Experiment gives In (I4/mmm) a band gap of 0 eV (a metal, no gap).
Q: What does optB88-vdW give for In (I4/mmm)?
A: The theoretical bandgap is 0.00 eV.

Q: What does rVV10 give for a 2D form of WSTe (R3m) (thickness 1 layer) (remark: doubtful)?
A: The electron affinity is 3.12 eV.

Task: estimate the DFT (PBEsol) result for the (110) VAl surface (P4/mmm) (15.1 Å thick film).
Answer: DOS within ~0.2 eV of E_F 0.755 states/eV per atom

Measurements on ZnCl2 (P21/c) find a volume of 25.10 Å³/atom (diffraction).
Q: What does PET-OMat-S (machine-learned potential) give for ZnCl2 (I-42d)?
A: The average volume per atom is 29.0 Å^3/atom.

As measured, FeNi2 (awaruite, Pm-3m) has a density of 8.1 g/cm³ (natural mineral, specific gravity, minor Co, S and SiO2).
Task: estimate the DFT (PBE) result for FeNi2 (I4/mmm).
Answer: a 2.513 Å, cell parameter along the c axis 10.60 Å, ρ_calc 8.597 g/cm3, mean NN distance 2.504 Å and shortest interatomic distance d_min 2.504 Å

Q: What does PBE+D3(BJ) give for a sheet of Mo2SSe3 (P21/m) (2 layers)?
A: The electron affinity is 4.25 eV.

Q: What does DFT (PBEsol) give for the (0001) ordered Zr0.25Ti0.75 surface (P6_3/mmc) (7.0 Å thick film)?
A: The WF is 4.43 eV.

Task: estimate the MACE-MPA-0 (machine-learned potential) result for Zr4C3N (Pm-3m).
Answer: average volume per atom 12.9 Å^3/atom

Q: What does DFT-LDA give for a 2D form of HfPtSe4 (remark: doubtful: it includes the strain energy of another functional's geometry)?
A: The formation energy from the elements is -0.79 eV atom⁻¹.

Task: estimate the DFT (r2SCAN) result for the (110) rock-salt LaSb surface (6.8 Å thick film).
Answer: DOS within ~0.2 eV of E_F 0.452 states/eV per atom

Q: What does DFT-LDA give for C substituting for N (1-fold site) in GaAlNAs (P3m1) (25% C)?
A: The DOS within ~0.4 eV of E_F is 0.157 states/eV per atom.

Q: What does PET-OMat-S (machine-learned potential) give for VWN2 (Imm2)?
A: The Voigt–Reuss–Hill shear modulus is 210.3 GPa and the aggregate Young's modulus Y (VRH) is 529.0 GPa.

Task: estimate the hybrid DFT (HSE06) result for the (100) AlVO4 surface (I-4m2) (7.4 Å thick film).
Answer: electron affinity 6.40 eV

Task: estimate the r2SCANh result for Y2Sc3Al3N8 (Pmm2).
Answer: theoretical bandgap 1.58 eV

Q: What does DFT (PBEsol) give for a neutral Al vacancy in GaAlNP (Pmm2) (32-atom cell) (remark: doubtful)?
A: The DOS within ~0.4 eV of E_F is 0.150 states/eV per atom.

Q: What does DFT (PBE) give for a neutral Y-on-Zn antisite defect in YZnAsO (P4/nmm) (32-atom simulation cell) (remark: doubtful)?
A: The net spin magnetic moment per cell is 0.189 μB and the largest on-site spin moment is 0.031 μB.

Q: What does rSCAN give for orthorhombic Cu2MnGeS4 (remark: doubtful: it includes the strain energy of another functional's geometry)?
A: The formation energy from the elements is -0.61 eV atom⁻¹.

Task: estimate the r2SCAN+D3(BJ) result for a 2D form of ordered InSe0.5S0.5 (P6_3mc) (thickness 1 layer) (remark: doubtful).
Answer: electron affinity 4.40 eV

In experiments on NbSe2 (P63/mmc), the work function is 5.9 eV.
Task: estimate the PBE+D3(BJ) result for a 2D form of NbSe2 (P6_3/mmc) (3 layers thick).
Answer: WF 5.56 eV

Task: estimate the PBE+rVV10L result for a thin (110)-oriented layer of RuFe (ca. 8 Å thick).
Answer: DOS within ~0.2 eV of E_F 1.525 states/eV per atom, spin polarization around the Fermi energy -5.40 % and largest on-site spin moment 2.854 μB

Q: What does DFT (PBEsol) give for Ti3Zn3N (Fd-3m)?
A: The DOS within ~0.4 eV of E_F is 0.706 states/eV per atom.

Task: estimate the SevenNet-0 (machine-learned potential) result for the (010) TaNb2WO8 surface (Cmm2) (7.0 Å thick film).
Answer: γ_surf 0.77 J m-2

Task: estimate the SevenNet-0 (machine-learned potential) result for Ga4AlP2N3 (Cm).
Answer: Voigt–Reuss–Hill shear modulus 33.45 GPa, aggregate Young's modulus Y (VRH) 87.36 GPa, highest Γ-point phonon frequency of the simulation cell 506.3 1/cm and enthalpy of mixing ΔH_mix from the Imm2 end members Ga4AlP5 and Ga4AlN5 323.4 meV per atom

Q: What does PBE+D3(BJ) give for a neutral vanadium-on-Mo antisite defect in MoVSSe3 (P3m1) (24-atom simulation cell)?
A: The DOS within ~0.4 eV of E_F is 0.459 states/eV per atom, the spin polarization around the Fermi energy is -18.90 %, the net spin magnetic moment per cell is 3.206 μB and the largest on-site spin moment is 0.752 μB.